NiAs-type TiSb by r2SCAN+rVV10 -> enthalpy of formation -0.58 eV per atom [expt.: formation enthalpy = -140.6 kJ/mol (combustion calorimetry)]
CaNiAs (space group P6<sub>3</sub>/mmc, No. 194) by r²SCAN -> enthalpy of formation -0.91 eV per atom
Hf<sub>2</sub>OsSi<sub>2</sub> (space group P4/mbm, No. 127) by r²SCAN -> enthalpy of formation -0.89 eV per atom
NaBe<sub>4</sub>P<sub>3</sub> (space group R-3m, No. 166) by r2SCAN+rVV10 -> enthalpy of formation -0.42 eV per atom
Na<sub>2</sub>BeCl<sub>4</sub> (space group Pmn2<sub>1</sub>, No. 31) by r²SCAN -> enthalpy of formation -1.87 eV per atom [expt.: Na2BeCl4 (phase not stated): formation enthalpy = -1324.2 kJ/mol, or -1.9606 eV/atom (298 K)]
HgCdSiTe<sub>4</sub> (space group I-4, No. 82) by r2SCAN+rVV10 -> enthalpy of formation -0.22 eV per atom
MgHf<sub>2</sub>Mo (space group Fm-3m, No. 225) by GGA-PBEsol -> enthalpy of formation 0.08 eV per atom
Ra<sub>2</sub>ZnN<sub>2</sub> (space group I4/mmm, No. 139) by r2SCAN+rVV10 -> enthalpy of formation -0.50 eV per atom
CaPtSi3 (space group Cmm2) by r²SCAN -> enthalpy of formation -0.64 eV per atom
ordered MnCu<sub>2</sub>Ga<sub>0.5</sub>Al<sub>0.5</sub> (space group R-3m, No. 166) by r²SCAN -> enthalpy of formation -0.18 eV per atom
YBiN<sub>2</sub> (space group R-3m, No. 166) by r2SCAN+rVV10 -> enthalpy of formation -0.65 eV per atom
Cs<sub>2</sub>PtTe (space group P-3m1, No. 164) by r2SCAN+rVV10 -> enthalpy of formation -0.66 eV per atom
Li<sub>2</sub>Tm<sub>3</sub>PS<sub>4</sub> (space group R3m, No. 160) by r²SCAN -> enthalpy of formation -2.06 eV per atom
Te<sub>3</sub>O<sub>5</sub>F<sub>2</sub> (space group P2<sub>1</sub>, No. 4) by r2SCAN+rVV10 -> enthalpy of formation -1.41 eV per atom
TeCl (space group C2/m) by r2SCAN+rVV10 -> enthalpy of formation -0.49 eV per atom
CsBe<sub>2</sub>Cl<sub>5</sub> (space group P31m, No. 157) by r2SCAN+rVV10 -> enthalpy of formation -1.92 eV per atom
CsRb<sub>2</sub>Ag<sub>3</sub>As<sub>2</sub> (space group R-3m, No. 166) by r2SCAN+rVV10 -> enthalpy of formation -0.44 eV per atom
Li<sub>2</sub>ThN<sub>2</sub> (space group P-3, No. 147) by r2SCAN+rVV10 -> enthalpy of formation -1.25 eV per atom
β-CdC<sub>2</sub>O<sub>4</sub> by r²SCAN -> enthalpy of formation -1.28 eV per atom
NiHgIn4 (space group Cmmm) by GGA-PBEsol -> enthalpy of formation -0.05 eV per atom
Na9H4F5 (space group Pmmn) by HSE06+D3 -> enthalpy of formation -1.76 eV per atom
NiCuZn (space group Imm2, No. 44) by GGA-PBEsol -> enthalpy of formation -0.13 eV per atom
CsCl-type NiSi by r²SCAN -> enthalpy of formation -0.24 eV per atom [expt.: NiSi (Pnma): formation enthalpy = -86.3 kJ/mol]
NaTl4 (space group C2/m) by r²SCAN -> enthalpy of formation -0.06 eV per atom
Sn<sub>3</sub>IrPO<sub>4</sub> (space group R3, No. 146) by GGA-PBE -> enthalpy of formation -1.43 eV per atom
TaI<sub>2</sub>ClF<sub>6</sub> (space group P2<sub>1</sub>2<sub>1</sub>2, No. 18) by rev-vdW-DF2 -> enthalpy of formation -2.16 eV per atom
Ta<sub>6</sub>NbGe (space group I2<sub>1</sub>2<sub>1</sub>2<sub>1</sub>, No. 24) by r²SCAN -> enthalpy of formation -0.16 eV per atom
orthorhombic GeSe by r2SCAN+rVV10 -> enthalpy of formation -0.22 eV per atom [expt.: formation enthalpy = -50.3 kJ/mol (298.15 K, fluorine combustion calorimetry)]
RbIF<sub>2</sub> (space group C2/m, No. 12) by r2SCAN+rVV10 -> enthalpy of formation -2.02 eV per atom
Sn<sub>2</sub>SbTe (space group P4/mmm, No. 123) by GGA-PBEsol -> enthalpy of formation -0.13 eV per atom
NaCaAs (space group P4/nmm, No. 129) by r2SCAN+rVV10 -> enthalpy of formation -1.02 eV per atom
YTiTaO6 (space group P21/c) by r²SCAN -> enthalpy of formation -3.49 eV per atom